Crystal & Space group & Case & measured & Theory & Remark & Result \\
\hline
TiTaRu2 & P4/mmm & (110) surface, 4.3 Å film & - & PBE & doubtful: it includes the strain energy of another functional's geometry & surface energy 2.18 J/m² \\
trigonal Te (0001) surface & - & 13.9 Å film & bulk Te (P3121): band gap = 0.33 eV (298 K) & rSCAN & - & calculated band gap 0.00 eV \\
Th2Cu intermetallic & - & (101)-cut slab, about 9 Å thick, with Au for the outermost Cu & - & LDA & - & density of states within about 0.2 eV of the Fermi level 1.308 states/eV per atom \\
potassium fluoride (KF) & Fm-3m, #225 & (001) slab, 5.3 Å film & - & r2SCAN & doubtful: it includes the strain energy of another functional's geometry & surface energy 0.22 J/m² \\
FePTe3 & - & ultrathin sheet & - & HSEsol & - & calculated band gap 1.13 eV \\
lead titanium chloride (PbTiCl6) & R3, #146 & ultrathin sheet, 1 layer & - & PBE+D3(BJ) & - & energy of formation -1.46 eV per atom \\
SiGe3 & P-4m2 & neutral Si vacancy, 32-atom cell, Si-rich & - & PET-OMat-S (machine-learned potential) & - & defect formation energy 2.42 eV \\
LiAgO & P-42m & neutral Li-on-Ag antisite, 24-atom cell, from the pure elements & - & PBE & - & defect formation energy -2.25 eV \\
ilmenite-type MgSnO3 & R-3 & Li substituting for Mg, 1 in 8 & - & PET-OMat-S (machine-learned potential) & - & substitution energy 2.85 eV \\
SnSi2O6 & C2, #5 & O-site Cl (Cl_O) (site 2 of 3), 1 in 24 & - & PBEsol & - & lattice constant a 9.154 Å; lattice constant b 4.991 Å; lattice constant c 5.728 Å; mean distance from the doped site to its 2 nearest neighbours 2.249 Å; change in volume per atom 2.326 % \\
ordered W0.5Mo0.5O3 & Pm, #6 & - & - & HSE06@PBE & - & calculated band gap 2.96 eV \\
zinc-blende GaAs & F-43m & neutral Ga-on-As antisite, 32-atom cell & - & LDA & doubtful: the moment doesn't fit the electron count, so bands are partly filled on this k-mesh & calculated gap between filled and empty levels 0.000 eV \\
YZnSiN3 & Cc, #9 & - & - & PBEsol & - & energy of formation -1.15 eV per atom \\
γ-TiAl & - & Al-site In (In_Al), 1 in 16 & - & LDA & doubtful: it includes the strain energy of another functional's geometry & substitution energy 0.38 eV \\
CuPt-ordered InP0.5As0.5 (11-20) surface & - & 8.5 Å film & - & PBE0@PBE & - & calculated band gap 2.31 eV \\
SnSi2Ge3 & I-4m2, #119 & - & - & PBEsol & - & volume 23.6 Å³ per atom \\
SiC3 (11-20) surface & R3m, #160 & 4.2 Å film & - & PBE+rVV10L & - & ionization potential 4.69 eV \\
In3Ga5As8 & Amm2 & neutral In-on-As antisite (site 1 of 5), 32-atom cell & - & LDA & - & mean outward shift of the defect site's first shell of neighbours 0.099 Å; largest shift of a host atom 0.155 Å \\
B3 AlP (110) surface & - & 13.6 Å film & - & PBEsol & - & ionization potential 5.72 eV \\
GaAl3PAs3 & Pm, #6 & neutral Al-site vacancy (V_Al) (next to 4 As), 32-atom cell, from the pure elements & - & r2SCAN & doubtful: it includes the strain energy of another functional's geometry & defect formation energy 4.56 eV \\
GaTeCl & Pnnm, #58 & - & a = 5.852, b = 14.466, c = 4.082 Å (diffraction, on the paper's own axes); GaTeCl (phase not stated): density = 4.17 g/cm³ & PBE+D3(BJ) & - & lattice constant a 5.828 Å; lattice constant b 14.30 Å; lattice constant c 4.100 Å; density 4.525 g/cm³; mean distance to the nearest neighbour 2.355 Å; mean spacing of the layers 7.150 Å \\
copper aluminum sulfide (CuAl2S4) & - & Al-site Ge (Ge_Al) (4-fold site) in a sheet, 1 in 8 & - & PBEsol & - & lattice constant a 3.528 Å; height between the outermost atoms 9.592 Å; mean distance from the doped site to its 4 nearest neighbours 2.486 Å; change in area per atom -1.173 % \\
WMo & - & (010) film, about 9 Å thick ({110} on the underlying cubic axes), with Ta for the outermost Mo & - & LDA & - & work function 5.03 eV \\
NaCl-type LaSe & - & - & a = 6.06 Å (rock-salt) & LDA & - & lattice constant a 5.982 Å \\
LuScSi2O7 & C2, #5 & Sc-site Ca (Ca_Sc), 1 in 4 & - & PBEsol & doubtful: a missing or small moment may come from starting with too little spin, or none & net spin moment of the cell 0.000 μB; largest spin moment on one atom 0.000 μB \\
Ge3N4 & I-43d & neutral F interstitial, 28-atom cell, from the pure elements & - & PBEsol & - & defect formation energy 1.06 eV \\
indium manganese iron oxide (In2MnFeO6) & P-6m2, #187 & O-site Cl (Cl_O) (next to 1 Fe and 3 In), 16.7% Cl & - & PBEsol+U & not the ground state & net spin moment of the cell 9.295 μB; largest spin moment on one atom 4.390 μB \\
YLuSi2O7 & C2, #5 & - & - & r2SCAN & doubtful: it includes the strain energy of another functional's geometry & energy of mixing from Lu2Si2O7 and Y2Si2O7 in the C2/m structure -0.571 meV/atom \\
B2 PdAl & Pm-3m, #221 & neutral interstitial N (N_i), 32-atom cell, Al-rich & - & PET-OMat-S (machine-learned potential) & - & defect formation energy 1.60 eV \\
B1 RbF (001) surface & - & 17.2 Å film & - & PBE & - & electron affinity 0.81 eV \\
rhombohedral Bi2Se3 & - & ultrathin sheet, 2 layers & Bi2Se3 (tetradymite-type, 6 quintuple layers, R-3m): optical gap = 0.5 eV (few layers, film, 6 layers, optical absorption) & PBE+D3(BJ) & - & calculated band gap 0.49 eV \\
Hf2SnSiO8 & I-4m2 & - & - & PBE0@PBE & - & calculated widest gap near the Fermi level 5.903 eV; calculated gap between filled and empty levels 5.903 eV \\